Crystal; Symmetry; Theory; Result; experiment
ordered Cs₀.₅Rb₁.₅O; #224; hybrid DFT (HSE06); "calculated lowest direct bandgap 2.67 eV; calculated band gap with SOC 2.65 eV"; -
Sr₄Ru₄O₁₁; #1; hybrid DFT (HSE06); calculated lowest direct bandgap 0.41 eV; -
CsRbSe; #62; r²SCAN+rVV10; calculated lowest direct bandgap 2.54 eV; -
CeCuOSe; #129; DFT (r2SCAN); calculated lowest direct bandgap 0.32 eV; -
SrZnTi₂O₆; #15; hybrid DFT (HSE06); "calculated lowest direct bandgap 5.04 eV; calculated band gap with SOC 5.02 eV"; -
BaCdCoF6; P-31c; hybrid DFT (HSE06); calculated lowest direct bandgap 4.38 eV; -
MgTe; R3m; hybrid DFT (HSE06); "calculated lowest direct bandgap 3.35 eV; calculated band gap with SOC 3.07 eV; calculated smallest direct gap including spin–orbit coupling (SOC) 3.07 eV"; "MgTe (F-43m): band gap = 3.6 eV; MgTe (phase not stated): band gap = 3.49 eV"
C₂₂H₂₈I₄N₄O₂PtS₂; #2; hybrid DFT (HSE06); "calculated lowest direct bandgap 2.55 eV; calculated band gap with SOC 2.18 eV; calculated smallest direct gap including spin–orbit coupling (SOC) 2.37 eV"; -